Q: What does DFT-PBEsol give for B11 ZrAg(110) in P4/nmm, no. 129 (7.3 Å film)?
A: The work function φ is 4.14 eV.

Task: estimate the DFT-PBEsol result for Ga$_2$Al$_2$PAs$_3$ in Amm2, no. 38.
Answer: cell parameter a 3.973 Å, unit-cell edge length b 7.949 Å, c-axis lattice parameter 11.22 Å, crystal density 4.209 g cm⁻³, average nearest-neighbour interatomic distance 2.412 Å and average distance between Ga and its 4 nearest neighbours 2.433 Å

Task: estimate the DFT-PBE result for Zr$_3$SnC$_4$ in P$\bar{4}$3m, no. 215.
Answer: directionally averaged hole effective mass (harmonic mean) 1.001 m_0, mixing energy relative to ZrC and SnC in the F$\bar{4}$3m structure 78.15 meV per atom, arithmetic mean of the Voigt and Reuss shear moduli 40.07 GPa, VRH Young's modulus 109.3 GPa and maximum phonon frequency at Γ (simulation cell) 665.9 cm-1

Task: estimate the rev-vdW-DF2 result for a neutral vacant S site (next to 3 W) in WSnS$_2$Se$_2$ in P3m1, no. 156 (24-atom cell).
Answer: electronic density of states near the Fermi level (within about 0.4 eV) 0.360 states/eV per atom

Task: estimate the DFT-PBE result for TaNbN$_2$(100) in Imm2, no. 44 (5.9 Å film) (remark: doubtful: it includes the strain energy of another functional's geometry).
Answer: specific surface energy 2.94 J m⁻²

Task: estimate the PBE+D3 result for a neutral B self-interstitial in B$_4$NP$_3$ in Pmm2, no. 25 (32-atom cell, from the pure elements) (remark: doubtful: it includes the strain energy of another functional's geometry).
Answer: formation enthalpy 1.05 eV

Task: estimate the DFT-r2SCAN result for the (10-10) surface of wurtzite AlN in P63mc (8.1 Å film).
Answer: VBM depth below vacuum 5.81 eV
Experimentally, AlN (P63mc) has an ionisation energy of 9.5 eV (air-exposed epitaxial film, unchanged after sputter and anneal, synchrotron ARUPS).

Q: What does DFT-PBE give for a sheet of Sn2S3Se?
A: The VBM depth below vacuum is 6.27 eV.

Q: What does DFT (LDA) give for EuAgAs in P6$_3$/mmc, no. 194?
A: The highest spin moment of any atom is 6.757 Bohr magnetons.

Q: What does PET-OMat-S (machine-learned potential) give for phenacite-type germanium(IV) nitride(0001) (7.7 Å film)?
A: The specific surface energy is 1.95 J m⁻².

Task: estimate the DFT-PBEsol result for the (10-10) surface of BaCa2F6 in P-3m1 (14.0 Å film).
Answer: electron affinity 1.12 eV

Q: What does DFT-PBE give for the (100) surface of CoNi2Si6 in I4/mmm (5.7 Å film) (remark: doubtful: it includes the strain energy of another functional's geometry)?
A: The specific surface energy is 1.56 J m⁻².

Q: What does DFT-PBEsol give for Bi-site Zn in a sheet of BiSbSe$_3$ (1 in 7)?
A: The cell parameter a is 4.023 Å, the thickness excluding van der Waals radii is 7.022 Å, the average nearest-neighbor distance at the 6-coordinate dopant site is 3.157 Å and the relative change in area per atom is -1.607 %.

Q: What does DFT-PBEsol give for Ir$_4$Pd$_4$Ge$_3$Si$_5$ in Pm, no. 6?
A: The electronic density of states near the Fermi level (within about 0.4 eV) is 0.259 states/eV per atom.

Task: estimate the DFT-PBEsol result for barium silicide in Pnma, no. 62.
Answer: cell parameter a 8.873 Å, unit-cell edge length b 6.652 Å and c-axis lattice parameter 11.40 Å
In experiments on BaSi2 (Pnma), a = 8.92, b = 6.75, c = 11.57 Å (diffraction, on the paper's own axes).

Task: estimate the DFT-r2SCAN result for β-trisilicon tetranitride(0001) (7.3 Å film).
Answer: electron affinity 3.71 eV
Experiment gives Si3N4 (amorphous) an electron affinity of 2 eV.

Q: What does DFT-r2SCAN give for Ru2O3 in C2/c?
A: The electronic density of states near the Fermi level (within about 0.4 eV) is 0.330 states/eV per atom.

Task: estimate the SevenNet-l3i5 (machine-learned potential) result for Sc$_2$InGaO$_6$ in R3, no. 146.
Answer: formation energy from the elements -2.57 eV/atom

Q: What does DFT (LDA) give for ScInN$_2$ in Pmmn, no. 59?
A: The directionally averaged hole effective mass (harmonic mean) is 0.571 m_0.

Q: What does SevenNet-l3i5 (machine-learned potential) give for Al$_3$As$_2$Sb(100) in I$\bar{4}$m2, no. 119 (4.2 Å film)?
A: The specific surface energy is 0.50 J m⁻².

Q: What does DFT-r2SCAN give for a sheet of FeOCl in Pmmn (1 layer) (remark: not the ground state)?
A: The electron affinity is 6.43 eV.

Q: What does DFT (LDA) give for the (010) surface of orthorhombic MgSiN2 in Pna21 (16.2 Å film) (remark: doubtful: the k-points may have missed a band edge, or a crossing of bands)?
A: The calculated band gap E$_g$ is 3.06 eV.
As measured, bulk MgSiN2 (wurtzite-type superstructure, orthorhombic, Pna21) has a band gap of 5.6 eV (powder, X-ray absorption and emission spectroscopy).

Q: What does DFT-PBEsol give for In$_3$AsSb$_2$(010) in Imm2, no. 44 (13.5 Å film)?
A: The electron affinity is 4.27 eV.

Q: What does DFT-PBEsol give for perovskite lanthanum scandium oxide(001) (8.5 Å film)?
A: The average nearest-neighbour interatomic distance is 2.108 Å, the film thickness (nucleus to nucleus) is 7.305 Å and the separation of the closest pair of atoms is 1.975 Å.

Q: What does DFT-PBEsol give for In$_2$PSb(11$\bar{2}$0) in R3m, no. 160 (4.4 Å film)?
A: The VBM depth below vacuum is 5.09 eV.

Q: What does DFT-HSE06 give for Mg$_2$ZnO$_3$(001) in Immm, no. 71 (18.2 Å film)?
A: The calculated band gap E$_g$ is 2.92 eV.

Q: What does PBE+D3(BJ) give for Au$_3$AgIn(11$\bar{2}$0) in P3m1, no. 156 (9.2 Å film) (remark: doubtful: it includes the strain energy of another functional's geometry)?
A: The specific surface energy is 1.04 J m⁻².

Task: estimate the DFT-PBE result for a neutral Zn vacancy in wurtzite ZnO in P63mc (36-atom cell).
Answer: average outward breathing displacement of the defect's nearest neighbours 0.217 Å and maximum host-atom displacement 0.279 Å

Q: What does DFT-PBEsol give for a neutral vacant Al site (2-fold site) in BaFe$_2$Al$_9$ in P6/mmm, no. 191 (24-atom cell)?
A: The average outward breathing displacement of the defect's nearest neighbours is -0.096 Å and the maximum host-atom displacement is 0.096 Å.

Q: What does PET-OMat-S (machine-learned potential) give for Nb-site Sc in a sheet of NbWS$_4$ (1 in 6)?
A: The substitution energy E$_{sub}$ is 0.37 eV.

Task: estimate the DFT-PBE result for AuAlC$_2$N$_4$(010) in C2/m, no. 12 (7.9 Å film).
Answer: average nearest-neighbour interatomic distance 1.419 Å, film thickness (nucleus to nucleus) 7.293 Å and separation of the closest pair of atoms 1.179 Å

Task: estimate the DFT-PBE result for a neutral Zn vacancy (next to 4 S) in Mg3Zn3S5Se in P3m1 (36-atom cell, from the pure elements).
Answer: formation enthalpy 4.14 eV